At the PET-OMat-S (machine-learned potential) level, SiGe3 (P63mc) shows an atomic volume of 22.9 A^3/atom.
At the r2SCAN meta-GGA level, ZnNaCO<sub>3</sub>F (P-6m2, No. 187) shows an atomic volume of 11.2 A^3/atom.
According to DFT-LDA, hexagonal nickel monoselenide has an atomic volume of 14.4 A^3/atom. As measured, it has a volume of 15.51 Å³/atom (diffraction).
According to DFT (PBE), Na2SO (P31m) (+2% biaxial strain in the (0001) plane) has an atomic volume of 18.6 A^3/atom.
According to DFT (PBE), rutile-type zirconium(IV) oxide (+3.6% isotropic strain within the (001) plane) has an atomic volume of 13.7 A^3/atom. In experiments on unstrained ZrO2 (P21/c), the volume is 11.72 Å³/atom (diffraction).
According to PET-OMat-S (machine-learned potential), Ni<sub>2</sub>FeMn (Pmmm, No. 47) ([001] axis strained uniaxially by -1.2%) has an atomic volume of 11.6 A^3/atom.
At the SevenNet-0 (machine-learned potential) level, NiO (P42/mmc) shows an atomic volume of 11.6 A^3/atom. Experiment gives NiO (Fm-3m) a volume of 9.11 Å³/atom (diffraction).
At the PET-OMAD-S+D3(BJ) (machine-learned potential) level, MgI<sub>2</sub>O<sub>6</sub> (P3, No. 143) (+0.8% isotropic strain within the (0001) plane) (remark: doubtful: it relaxed to a cell whose proportions differ from the given one's by over 8%) shows an atomic volume of 12.7 A^3/atom.
At the SevenNet-0 (machine-learned potential) level, Cd<sub>3</sub>Mg<sub>2</sub>S<sub>4</sub>Se (R3m, No. 160) shows an atomic volume of 25.7 A^3/atom.
According to MACE-MPA-0 (machine-learned potential), ordered Hf<sub>0.2</sub>Ti<sub>0.8</sub>N (Immm, No. 71) (under 2 GPa) has an atomic volume of 10.0 A^3/atom.
According to PET-OMAD-S (machine-learned potential), strontium titanium trioxide (Amm2, No. 38) has an atomic volume of 11.8 A^3/atom. As measured, SrTiO3 (Pm-3m) has a volume of 11.85 Å³/atom (diffraction).
According to DFT (PBE), tungstia (Pm-3m, No. 221) ([111] axis strained uniaxially by -3%) has an atomic volume of 13.8 A^3/atom. Experimentally, unstrained WO3 (P21/c) has a volume of 13.22 Å³/atom (diffraction).
At the SevenNet-0 (machine-learned potential) level, AlAuAsBr (R3m, No. 160) shows an atomic volume of 26.2 A^3/atom.
According to r2SCAN meta-GGA, ordered Ga<sub>0.5</sub>Al<sub>0.5</sub>P (P3m1, No. 156) ([11-20] axis strained uniaxially by -1%) has an atomic volume of 20.3 A^3/atom.
According to GFN1-xTB (tight binding), ordered Ga<sub>0.75</sub>Al<sub>0.25</sub>N (Cm, No. 8) has an atomic volume of 12.8 A^3/atom.
According to PET-OMat-S+D3(BJ) (machine-learned potential), β-trisilicon tetranitride (P6<sub>3</sub>/m, No. 176) (+1% isotropic strain within the (0001) plane) has an atomic volume of 10.6 A^3/atom. In experiments on unstrained Si3N4 (P63/m), the volume is 10.39 Å³/atom (150 K, diffraction).
At the DFT (PBEsol) level, In<sub>2</sub>GeSiO<sub>7</sub> (Cm, No. 8) (+2.4% isotropic strain within the (001) plane) shows an atomic volume of 12.8 A^3/atom.
According to rev-vdW-DF2, PtHfSe<sub>4</sub> (C2/m, No. 12) (-1% isotropic strain within the (100) plane) has an atomic volume of 23.3 A^3/atom.
At the SevenNet-0 (machine-learned potential) level, In3Ga2P5 (R3m) (-1.5% biaxial strain in the (0001) plane) shows an atomic volume of 23.7 A^3/atom.
At the rigid-ion Morse (force field) level, GeSi3O8 (C2/m) (-0.8% biaxial strain in the (001) plane) shows an atomic volume of 8.5 A^3/atom.
According to PET-OMat-S (machine-learned potential), CoLi<sub>2</sub>Cl<sub>4</sub> (Cmmm, No. 65) has an atomic volume of 19.4 A^3/atom.
According to DFT (PBE), Ru<sub>3</sub>Ir (R-3m, No. 166) has an atomic volume of 14.0 A^3/atom.
According to DFT (PBE), Al<sub>5</sub>Cu<sub>4</sub>Ag (C2/m, No. 12) has an atomic volume of 14.9 A^3/atom.
According to optB88-vdW, ZnCdH<sub>2</sub>F<sub>2</sub> (Cmmm, No. 65) (under 10 GPa) has an atomic volume of 10.7 A^3/atom.